DFT results

compound; space group; theory; remark; result; measured
beryllium aluminum silicate; P6/mcc, no. 192; AM05; -; "stiffness matrix element C33 270 GPa; stiffness matrix element C44 60.6 GPa; stiffness matrix element C66 82.9 GPa"; C33 283.4 GPa (hexagonal, single crystal, 298 K), C44 66.1 GPa (hexagonal, single crystal, 298 K), C66 86.6 GPa (beryl, single crystal, bending and twisting rods)
Mg3Cd; P63/mmc; SCAN; -; volume 21.0 A^3/atom; -
B2 thallium bromide; -; r2SCAN+D4; -; unit-cell edge length a 3.991 Å; a = 3.97 Å (cubic)
lithium gallate; Pna21, no. 33; AM05; -; calculated min. direct gap 3.36 eV; band gap 5.6 eV (powder, optical band gap)
α-MnS; Fm-3m; MS2; -; E_f -0.79 eV/atom; formation enthalpy -214 kJ/mol (298 K, thermochemical tables)
strontium hydroxide; Pnma, no. 62; optB88-vdW; -; "unit-cell edge length a 9.866 Å; lattice parameter b 3.908 Å; c lattice constant 6.045 Å"; -
Cs2CuNbSe4; Fddd, no. 70; revTPSS; -; "unit-cell edge length a 5.748 Å; lattice parameter b 14.785 Å; c lattice constant 25.857 Å"; a = 5.804, b = 14.486, c = 25.418 Å (293 K, X-ray diffraction, on the paper's own axes)
DyCuGe; P63mc, no. 186; HSEsol; -; ΘD 345 K; -
KInS2; C2/c; r²SCAN; -; "unit-cell edge length a 11.081 Å; lattice parameter b 11.079 Å; c lattice constant 15.093 Å; unit cell parameter beta 101.12 degrees"; -
Cs2SO4; Pnma; r2SCAN0; -; E_f -2.07 eV/atom; formation enthalpy -1443 kJ/mol (orthorhombic)
alpha′-NaV2O5; -; GGA-PBE; -; volume 13.0 A^3/atom; volume 12.12 Å³/atom (diffraction)
strontium gallate; P21/c, no. 14; HSE; -; static k value 10.1; static permittivity 9.2 (ceramic, microwave frequency, sintered at 1275 C)
ReO3-type scandium fluoride; -; r2SCAN+rVV10; -; static k value 7.4; -
Li; Im-3m; revPBE+D3; from a calculation that gave no moduli; "stiffness matrix element C11 16.2 GPa; stiffness matrix element C12 15.8 GPa; stiffness matrix element C13 15.8 GPa; stiffness matrix element C33 16.2 GPa; stiffness matrix element C44 11.8 GPa; stiffness matrix element C66 11.8 GPa"; C11 13.5 GPa (bcc, 298 K), C12 11.3 GPa (bcc, single crystal, 195 K, adiabatic), C44 8.78 GPa (bcc, single crystal, 298 K)
CsDyCdSe3; Cmcm; revTPSS; -; volume 31.7 A^3/atom; volume 31.00 Å³/atom (153 K, diffraction)
TlCl; Pm-3m; GGA-PBE; -; "top Γ-point phonon frequency ν_max with the long-range dipole-dipole (LO-TO) correction 147 cm⁻¹; LO phonon frequency at Γ 147 cm⁻¹"; zone-centre LO phonon 158 cm⁻¹ (infrared reflectivity oscillator fit)
NaAl11O17; P63/mmc; AM05; -; "stiffness matrix element C33 259 GPa; stiffness matrix element C44 40.4 GPa; stiffness matrix element C66 97.7 GPa"; C33 230 GPa (beta alumina, single crystal, optical interferometry), C44 45 GPa (beta alumina, single crystal, optical interferometry), C66 108 GPa (beta alumina, single crystal, optical interferometry)
Cr2GaC; P63/mmc; revTPSS; -; volume 10.9 A^3/atom; -
BaSnS2; P21/c; r²SCAN; -; E_f -1.51 eV/atom; -
Tl2TeBr6; P4/mnc, no. 128; GGA-PBE; -; volume 36.2 A^3/atom; volume 33.10 Å³/atom (diffraction)
brownmillerite Sr2Co2O5; Ima2, no. 46; optB88-vdW; -; magnetic moment 0.13 μB/atom; -
tetragonal Heusler Rh2FeSn; -; HSE06+D3; -; "unit-cell edge length a 4.099 Å; c lattice constant 6.832 Å"; a = 4.15, c = 6.912 Å (tetragonally distorted Heusler, 293 K)
brunogeierite (iron orthogermanate); -; LAK; -; unit-cell edge length a 8.487 Å; a = 8.411 Å (spinel, normal spinel)
Cs2AgVS4; Fddd, no. 70; r2SCAN+D4; -; volume 30.9 A^3/atom; volume 30.87 Å³/atom (diffraction)